First-principles data

At the GGA-PBEsol level, YAlN$_2$ [#166] shows a lowest optical phonon at the zone centre (negative if imaginary) of 167.3 cm⁻¹ and a mean electronic relative permittivity of 8.186. At the GFN1-xTB (tight binding) level, corundum-type gallium oxide ((0001) in-plane biaxial strain of +1%) (remark: without LO-TO splitting) shows a top optical phonon of 529 cm⁻¹. In the lab, Ga2O3 (corundum, R-3c) shows a highest zone-centre phonon of 686.7 cm⁻¹ (film, Raman scattering). According to MS2, a 2D slab of Mn$_2$VSbS$_5$ (remark: doubtful) has a work function of 5.73 eV. At the revTPSS level, CsCu2F3 [Cmcm] (remark: doubtful: it includes the strain energy of another functional's geometry) shows an energy of formation of -1.42 eV per atom. At the r2SCAN meta-GGA level, VCoSi [#216] shows a volume of 13.0 Å³ per atom. As measured, VCoSi (Pnma) has a volume of 12.23 Å³/atom (293 K, diffraction). According to MACE-MPA-0 (machine-learned potential), Sr$_2$CaWO$_6$ [#59] has a lowest optical phonon at the zone centre (negative if imaginary) of -159.6 cm⁻¹. According to r2SCAN meta-GGA, AgNaO [P4/mmm] (at 2.5 GPa) (remark: doubtful) has a density of states within about 0.2 eV of the Fermi level of 0.031 states/eV per atom. According to DFT-LDA, CrTi$_3$HfN$_5$ [#107] has a density of states within about 0.2 eV of the Fermi level of 0.368 states/eV per atom, a spin polarisation near the Fermi level of -11.36 % and a largest spin moment on one atom of 2.305 μB. According to LAK, Ba$_4$TeSe$_3$ [#221] has a shear modulus (Hill average) of 21.55 GPa, a Young's modulus (Hill average) of 54.03 GPa, an elastic constant C11 of 82.98 GPa, an elastic constant C12 of 13.38 GPa and an elastic constant C44 of 15.47 GPa. According to r2SCAN meta-GGA, B3AlN2P2 [P3m1] (remark: doubtful: it includes the strain energy of another functional's geometry) has an energy of formation of -0.51 eV per atom. At the PET-OMat-S (machine-learned potential) level, Ti$_3$Ru$_5$RhAl$_3$ [#99] (under uniaxial strain of +3% in the [100] direction) shows an energy relative to the unstrained cell of 9.975 meV/atom and a uniaxial stress, positive in tension of 7.308 GPa. At the SevenNet-0 (machine-learned potential) level, LaFeO$_3$ (lanthanum ferrite) [#221] shows a volume of 12.4 Å³ per atom. As measured, LaFeO3 (Pnma) has a volume of 12.14 Å³/atom (275 K, diffraction). At the PET-OMat-S (machine-learned potential) level, HfTaSi2 [Pmmm] shows a shear modulus (Hill average) of 63.50 GPa, a Young's modulus (Hill average) of 167.0 GPa, a Poisson's ratio (Hill average) of 0.315, a longitudinal speed of sound in a polycrystal of 4.764 km/s, a transverse speed of sound in a polycrystal of 2.477 km/s and an elastic Debye temperature of 323.1 K. At the r2SCAN meta-GGA level, LaSO [Cmce] (-1.5% biaxial strain in the (001) plane) shows a longest distance from La to its first shell of neighbours of 2.419 Å and a strain normal to the (001) plane of 1.107 %. At the WC level, B20 CoSi [P213] (-3% biaxial strain in the (001) plane) shows a volume of 10.2 Å³ per atom. At the rVV10 level, SnHgSeTe [#6] ((100) plane strained biaxially by +1.6%, remaining dimensions unchanged) shows a mean distance to the nearest neighbour of 2.946 Å, a shortest distance from Te to its first shell of neighbours of 3.017 Å and a longest distance from Te to its first shell of neighbours of 3.449 Å. According to GGA-PBE, TiPdSi2 [Pmn21] has a volume of 14.7 Å³ per atom. At the DFT-LDA level, Cd$_2$SSe [#156] (in the Hg$_2$SSe lattice) shows a shear modulus (Hill average) of 17.34 GPa, a Young's modulus (Hill average) of 47.05 GPa, an elastic constant C11 of 80.25 GPa, an elastic constant C33 of 86.24 GPa and an elastic constant C44 of 14.91 GPa. At the PET-OMAD-S (machine-learned potential) level, TaTi$_3$Si$_4$ [#47] shows a shear modulus (Hill average) of 49.56 GPa, a Young's modulus (Hill average) of 133.1 GPa, a Poisson's ratio (Hill average) of 0.343, a longitudinal speed of sound in a polycrystal of 5.772 km/s, a transverse speed of sound in a polycrystal of 2.821 km/s and an elastic Debye temperature of 386.3 K. At the GGA-PBE level, a 2D slab of BiCl$_3$ (bismuth chloride) (uniaxial strain of +1.6% in the sheet plane, transverse to the shortest primitive vector, no Poisson relaxation) shows a mean electron mass of 0.83 electron masses. According to r2SCAN meta-GGA, Ga$_2$PAs [#31] has a calculated smallest direct gap of 1.580 eV. In the lab, GaP0.5As0.5 (alloy, F-43m) shows a smallest direct gap of 2.04 eV (polycrystal, 1e+17 carriers per cm³, 300 K, electroreflectance). According to MACE-MPA-0 (machine-learned potential), Ag$_2$CoSn [#25] has a lowest optical phonon at the zone centre (negative if imaginary) of 51.78 cm⁻¹. At the PET-OMat-S (machine-learned potential) level, TiCo$_2$Al$_2$ [#139] shows a shear modulus (Hill average) of 71.40 GPa, a Young's modulus (Hill average) of 181.9 GPa, an elastic constant C11 of 196.7 GPa, an elastic constant C12 of 74.36 GPa, an elastic constant C13 of 123.3 GPa and an elastic constant C33 of 176.4 GPa. According to r2SCAN meta-GGA, In$_2$GaAlP$_4$ [#160] has a volume of 22.9 Å³ per atom.